First-principles data

HSE06 run on Ba2OTe (P4/nmm) finished: calculated band gap = 2.65 eV [measured: band gap = 2.93 eV (single crystal, optical absorption edge)]
r2SCAN run on magnesium manganese nickel silicide MgMn2Ni3Si3 (Pnma) finished: energy of formation = -0.46 eV per atom